DFT results

| Formula | Space group | System | Method | Volume per atom [A^3/atom] | experimental value |
|---|---|---|---|---|---|
| KAg₂PS₄ | #121 | - | r²SCAN | 22.7 | volume 22.56 Å³/atom (diffraction) |
| HfTeSe | #12 | at p = 6 GPa | rev-vdW-DF2 | 24.1 | - |
| Ag₄SrSb₂ | #166 | - | PET-OMat-S (machine-learned potential) | 24.0 | volume 23.19 Å³/atom (295 K, diffraction) |
| Nb4Ta3Mo2 | P-3m1 | - | MACE-MPA-0 (machine-learned potential) | 17.6 | - |
| BaSrMgWO₆ | #216 | - | MS1 | 13.1 | - |
| chalcostibite CuSbS₂ | - | ε_[001] = -1%, uniaxial | PET-OMat-S (machine-learned potential) | 21.1 | unstrained CuSbS2 (Pnma): volume 20.70 Å³/atom (diffraction) |
| Cu₂MgSiS₃Te | #8 | - | GGA-PBEsol | 20.1 | - |
| HfNb₂C₂ | #12 | - | HSE06 | 13.7 | - |
| YHfZn2 | P4/mmm | - | LDA | 18.6 | - |
| BaZn₂Ge₂ | #139 | - | mBEEF | 22.0 | - |
| ordered KZnP₀.₅As₀.₅ | #187 | - | WC | 24.7 | - |
| MgYAlGe₂ | #156 | - | MACE-MPA-0 (machine-learned potential) | 22.1 | - |
| L12 Mn3Ge | Pm-3m | -2.4% uniaxial strain along [001] | GGA-PBEsol | 11.6 | - |
| KAl₂NbO₆ | #146 | - | MACE-MPA-0 (machine-learned potential) | 11.0 | - |
| MgIr₂Sn₂ | #164 | -1.5% biaxial strain parallel to (112̄0) | PET-OMat-S (machine-learned potential) | 19.0 | - |
| TaGe₂ | #139 | - | HISS | 15.8 | TaGe2 (P6222): volume 15.79 Å³/atom (diffraction) |
| InGaAlSbP₄ | #6 | - | GGA-PBEsol | 22.8 | - |
| In₂Ga₃BAs₆ | #25 | - | AM05 | 22.8 | - |
| ordered In₀.₄Ga₀.₄Al₀.₂Sb | #160 | - | LDA | 30.3 | - |
| ordered Ga₀.₇₅Al₀.₂₅Sb₀.₅As₀.₅ | #42 | - | WC | 25.8 | - |
| Sr2Cr3As2O2 | I-4m2 | - | HSE06 | 17.3 | - |
| TiPtGa | #194 | - | MACE-MPA-0 (machine-learned potential) | 15.3 | - |
| Ti₂HfVGe₂ | #115 | - | r²SCAN | 16.6 | - |
| La₂Zn₂AsSbO₂ | #99 | +2.4% biaxial strain parallel to (001) | LDA | 19.5 | - |